A two-dimensional crystal of trigonal SSeW (P$\bar{3}$m1, trigonal) (N = 4 layers) was studied in PBE, where its electron affinity equals 3.50 eV. Within PBE+D3(BJ), a two-dimensional crystal of monoclinic ordered GaTe$_{0.5}$Se$_{0.25}$S$_{0.25}$ (Pm, monoclinic) (N = 2 layers) (remark: doubtful) is found to have an electron affinity of 4.24 eV. Within PBE, the (11$\bar{2}$0) surface plane of CuPt-ordered Al$_{0.5}$Ga$_{0.5}$As (10.0 Å thick layer) is found to have an electron affinity of 4.36 eV. The (1 0 0) surface plane of tetragonal ordered CdS$_{0.6}$Te$_{0.4}$ (I$\bar{4}$m2, tetragonal) (8.8 Å thick layer) was studied in PBE+D4, where its electron affinity equals 4.13 eV. Within r²SCAN, the (100) surface of MgCdZn3Se5 (Imm2) (8.2 Å film) is found to have an electron affinity of 3.74 eV. The (0 0 1) surface plane of cubic C (Ia$\bar{3}$, cubic) (4.5 Å film with H-terminated surfaces) was studied in PBE0@PBE, where its electron affinity equals 0.57 eV. The (010) surface of Cd3ZnSe4 (Cm) (8.4 Å film) was studied in PBEsol, where its electron affinity equals 4.20 eV. The (1 1 0) surface plane of zinc-blende CSn (5.4 Å film with H-terminated surfaces) was studied in LDA, where its electron affinity equals 2.62 eV. Within PBE+D3(BJ), a sheet of Bi4S3Te3 (C2/m) (1 layer) is found to have an electron affinity of 4.97 eV. The (11-20) surface of CaZn2Sb2 (P-3m1) (4.5 Å film) was studied in PBEsol, where its electron affinity equals 3.10 eV. Within LDA, a two-dimensional crystal of α-MoTe$_2$ (N = 2 layers) is found to have an electron affinity of 4.13 eV. In experiments on MoTe2 (P63/mmc), the electron affinity is 4.14 eV (film, 5.6 nm, UPS valence edge combined with the Tauc gap). A two-dimensional crystal of monoclinic ordered SnS$_{0.5}$Se$_{1.5}$ (Pm, monoclinic) (N = 2 layers) was studied in PBE+D3(BJ) (remark: doubtful), where its electron affinity equals 5.20 eV. The (1 0 0) surface plane of monoclinic ordered Mg$_{0.6}$Zn$_{0.4}$O (C2/m, monoclinic) (17.5 Å thick layer) was studied in PBE+D3, where its electron affinity equals 3.97 eV. Within PW91, the (11$\bar{2}$0) surface plane of trigonal ordered Hg$_{0.5}$Zn$_{0.5}$Se (P3m1, trigonal) (8.3 Å thick layer) is found to have an electron affinity of 4.38 eV. Within LDA, the (010) surface of GeSiO4 (P21/c) (4.3 Å film) is found to have an electron affinity of 5.80 eV. Within HSE06@PBE, the (0 1 0) surface plane of baddeleyite-type HfO$_2$ (10.3 Å thick layer) is found to have an electron affinity of 1.54 eV. Experiment gives HfO2 (phase not stated) an electron affinity of 2.5 eV. Within PBE, the (010) surface of ScAlN2 (Cm) (15.2 Å film) is found to have an electron affinity of 1.94 eV. The (0001) surface plane of 4H-Ge (P6$_3$/mmc, hexagonal) (20.0 Å film with H-terminated surfaces) was studied in HSEsol, where its electron affinity equals 4.08 eV. Within PBE+D3(BJ), a two-dimensional crystal of monoclinic ordered W$_{0.5}$Mo$_{0.5}$SSe (Cm, monoclinic) (1 ML) is found to have an electron affinity of 3.80 eV. Within HSE06, a two-dimensional crystal of alpha-SeSn (Pnma, orthorhombic) (N = 3 layers) (remark: doubtful: the step to a band edge, which was taken from another method's bands, may not hold here) is found to have an electron affinity of 3.46 eV. Experimentally, SeSn (orthorhombic (GeS-type, Pnma)) has an electron affinity of 4.03 eV ((100) face, photoemission plus optical absorption). Within PBE, the (1 1 0) surface plane of orthorhombic C$_3$Ge$_2$Si$_3$ (Fmm2, orthorhombic) (4.7 Å thick layer) is found to have an electron affinity of 4.31 eV. Within PBEsol+D3, the (1 1 0) surface plane of cubic Cu$_4$OSe (P$\bar{4}$3m, cubic) (13.2 Å thick layer) is found to have an electron affinity of 4.55 eV. Within PBE, the (0 1 0) surface plane of orthorhombic HfO$_4$Si (Cmmm, orthorhombic) (9.8 Å thick layer) is found to have an electron affinity of 5.72 eV. The (11$\bar{2}$0) surface plane of rhombohedral ordered HgS$_{0.2}$Se$_{0.8}$ (R3m, rhombohedral) (8.6 Å thick layer) was studied in WC, where its electron affinity equals 4.76 eV.